According to r²SCAN, Zn2Cu2Sr3As4 (space group P-3m1) (under biaxial strain of -1.2% in the (0001) plane) has an E_strain of 3.307 meV/atom and an average of the two in-plane principal stresses (tension taken as positive) of -1.925 GPa.
According to PBEsol, InNaCs2F6 double perovskite has a VRH shear modulus G of 20.17 GPa, a VRH Young's modulus of 51.34 GPa, an elastic constant C11 of 62.11 GPa, an elastic constant C12 of 25.37 GPa and an elastic constant C44 of 21.48 GPa.
At the HSE12s+SOC level, InPt2Y2 (space group P4/mbm) (under biaxial strain of +1.5% in the (001) plane) shows a calculated band-gap energy of 0.00 eV.
According to HSE06, Mg3Cd3S2Se4 (space group P3m1) (-3% [11-20] uniaxial strain) has a volume per atom of 26.1 Å³/atom.
According to EAM (force field), PdAu (space group R-3m) (-3% biaxial strain in the (11-20) plane) has an E_strain of 17.74 meV/atom and an average of the two in-plane principal stresses (tension taken as positive) of -5.761 GPa.
At the r2SCAN+D3(BJ) level, C4H5F3O3 (space group P-1) (under an applied pressure of 6 GPa) shows a volume per atom of 7.7 Å³/atom. In experiments on C4H5F3O3 (P-1) at ambient pressure, the volume is 9.98 Å³/atom (100 K, diffraction).
According to HISS, SnZrSr2O6 (space group Fm-3m) has a m_e* of 0.38 m_e.
At the HSE06 level, ordered TiPdSi0.5Ge0.5 (space group P21/m) (under an applied pressure of 8 GPa) shows a volume per atom of 14.3 Å³/atom.